CsCN5 (P21/c): theory against experiment

### Volume
| source | value | notes |
|---|---|---|
| r2SCAN | 16.42 Å³/atom | calculated |
| expt. | 16.35 Å³/atom | 293 K, diffraction |